Computed values

r2SCAN+rVV10 predicts that orthorhombic MoMn3AlAs4 (Cmc21) has a volume of 18 A^3/atom.

r2SCAN predicts that tetragonal GeS2 (I-42d) has a volume of 24 A^3/atom. When it is measured, the volume is 22.88 Å³/atom (diffraction).